Computed values

Hf3VC4 in Pm-3m / r2SCAN meta-GGA / average DOS within approximately ±0.2 eV of the Fermi level: 0.304 states/eV per atom
cubic MnO in F-43m / PBEsol+SOC / average DOS within approximately ±0.4 eV of the Fermi level: 0.334 states/eV per atom / maximum site-projected spin moment: 4.399 Bohr magnetons / largest magnitude of the atomic orbital moment μL: 0.002 Bohr magnetons; vs experiment: MnO (phase not stated): ordered moment = 4.58 μB (for Mn, type-II antiferromagnetic phase)
trigonal MgCu₃In₂ in P-3m1 / r2SCAN+SOC / average DOS within approximately ±0.2 eV of the Fermi level: 0.261 states/eV per atom
cubic Nb₆GePt in Pm-3 / HSE06 hybrid DFT / ΔHf: -0.40 eV atom⁻¹
cubic Ba₂AuBi in Fm-3m / GAM / lowest Γ-point phonon frequency excluding acoustic modes (imaginary reported as negative): 41.69 cm-1
rock salt HfN in Fm-3m, +1.6% uniaxial strain along [111] / vdW-DF3-opt1 / V/N: 11.5 Å3/atom; vs experiment: unstrained HfN (Fm-3m): volume = 11.53 Å³/atom (diffraction)
tetragonal Sb₃O₄I in P4/mmm / r2SCANh / computed band gap: 1.51 eV
KLaHgBr6 in P312, at 1 GPa / SevenNet-0 (machine-learned potential) / V/N: 36.5 Å3/atom
orthorhombic TiAgB in Cmcm / BEEF-vdW / V/N: 13.0 Å3/atom
hexagonal BaPd₂Cu₃ in P6/mmm / DFT (PBEsol) / lowest Γ-point phonon frequency excluding acoustic modes (imaginary reported as negative): 64.47 cm-1 / phonon resistivity ρph perpendicular to c at T = 300 K: 10.62 uOhm cm / phonon-limited electrical resistivity ρc at 300 K: 11.13 uOhm cm / electron-phonon coupling constant λ: 0.209 / electron mean free path at 300 K: 15.15 nm
orthorhombic ordered Hf₀.₇₅Zr₀.₂₅N in Cmmm / HISS / computed band gap: 0.00 eV
tetragonal AgHg₂BS₄ in I-4 / DFT (PBEsol) / me*: 0.07 m₀